DFT results

When a (110) surface slab of strontium telluride (roughly 9 angstroms thick) is calculated with DFT-PBE, the ionization energy is 4.2 eV.
We ran DFT-r2SCAN on the (111) facet of magnesium phosphide [Pn3̄m] (thickness t = 7.0 Å) and found that its ionization energy is 4.2 eV.
When a (110) film of ScInN2 (about 9 Å thick ({100} on the underlying cubic axes), with Al for the outermost Sc) is calculated with vdW-DF2, the ionization energy is 4.5 eV.
We ran r2SCAN+D3(BJ) on the (100) surface of MgZnHgTe3 [Imm2] (11.2 Å film) and found that its ionization energy is 5.4 eV.
We ran DFT-PBE on a 2D sheet of B₄P₃N and found that its ionization energy is 5.3 eV.
When a 2D sheet of magnesium thioaluminate [R3̄m] (thickness of 2 layers) is calculated with DFT (LDA), the ionization energy is 5.5 eV.
When the (110) surface of HfSiO4 [I41/amd] (4.7 Å film) is calculated with HSE06@PBE, the ionization energy is 9.1 eV.
We ran HSE06@PBE on the (100) facet of stishovite (silica) [P4₂/mnm] (thickness t = 6.3 Å) and found that its ionization energy is 10.1 eV. Experimentally, SiO2 (amorphous) has an ionisation energy of 9.4 eV.
We ran DFT-PBE on the (010) facet of Cd₂ZnS₂Se [Imm2] (thickness t = 12.2 Å) and found that its ionization energy is 5.7 eV.
When the (0001) surface of AgCu3O2 [R-3m] (9.4 Å film) is calculated with DFT-PBE, the ionization energy is 5.4 eV.
We ran PBE+D3(BJ) on the (101̄0) facet of wurtzite lithium chloride (thickness t = 13.6 Å) and found that its ionization energy is 7.6 eV.
We ran HSE06@PBE on the (010) facet of AlBN₂ [Cm] (thickness t = 4.0 Å) and found that its ionization energy is 5.7 eV.
When a sheet of InSb3Se3Te3 [Pm] (1 layer) is calculated with PBE+D3(BJ) (remark: doubtful), the ionization energy is 5.2 eV.
When the (100) facet of ordered In₀.₆Al₀.₄P [I4̄m2] (thickness t = 4.0 Å) is calculated with DFT-r2SCAN, the ionization energy is 5.6 eV.
When the (100) facet of orthorhombic copper germanium selenide (thickness t = 4.0 Å) is calculated with DFT-PBEsol, the ionization energy is 4.8 eV.
We ran r2SCAN+rVV10 on a sheet of InGaSSe [R3m] (3 layers) (remark: doubtful) and found that its ionization energy is 5.8 eV.
When the (112̄0) facet of MgCdAsCl [P3m1] (thickness t = 6.6 Å) is calculated with DFT-r2SCAN, the ionization energy is 5.2 eV.
We ran HSE06@PBE on a 2D sheet of ordered SnS₀.₅Se₀.₅ [Pmc2₁] (thickness 1 layer) and found that its ionization energy is 4.7 eV.
We ran DFT-HSE06 on the (110) facet of half-Heusler LiCdAs (thickness t = 11.2 Å) and found that its ionization energy is 4.6 eV.
We ran HSE06@PBE on a 2D sheet of BiSbSTe₂ [R3m] (thickness of 3 layers) (remark: doubtful) and found that its ionization energy is 4.8 eV.
When the (110) facet of cubic indium nitride (thickness t = 5.4 Å) is calculated with DFT-r2SCAN, the ionization energy is 5.3 eV.
When the (112̄0) facet of Sr₂PH [P3m1] (thickness t = 4.4 Å) is calculated with DFT-HSE06, the ionization energy is 3.5 eV.
When the (100) surface of Cu3In2AlO6 [C2/m] (7.1 Å film) is calculated with DFT (LDA), the ionization energy is 6.0 eV.
We ran rVV10 on a sheet of GeCr2SiTe6 [R3] (2 layers) and found that its ionization energy is 5.2 eV.
We ran DFT-PBEsol on the (010) facet of Sr2PbO4-type cadmium stannate (thickness t = 10.0 Å) and found that its ionization energy is 6.0 eV.
We ran LAK on the (010) surface of Ta2O5 [Cmmm] (19.5 Å film) and found that its ionization energy is 5.9 eV.
When the (111) surface of C [Fd-3m] (12.3 Å film, hydrogen-capped) is calculated with optB88-vdW, the ionization energy is 3.6 eV.
When a (112̄0) surface slab of In₂SbBi (film thickness ~7 Å, {110}-oriented with respect to the parent cubic axes, As in place of the outermost Bi) is calculated with DFT-PBE, the ionization energy is 4.7 eV.
When the (100) facet of δ-zinc chloride (thickness t = 12.8 Å) is calculated with DFT (LDA), the ionization energy is 7.3 eV.
When the (101̄0) facet of ordered CsCl₀.₅Br₀.₅ [R3̄m] (thickness t = 8.9 Å) is calculated with DFT-PBE, the ionization energy is 5.1 eV.
We ran DFT-PBEsol on the (110) facet of α-copper indium diselenide (thickness t = 4.1 Å) and found that its ionization energy is 5.3 eV. Experiment gives CuInSe2 (I-42d) an ionisation energy of 5.65 eV (single crystal, (011) face, photoelectron spectroscopy).
We ran DFT-PBEsol on the (100) facet of Ge₅Si [Imm2] (H-terminated 4.0 Å slab) and found that its ionization energy is 4.9 eV.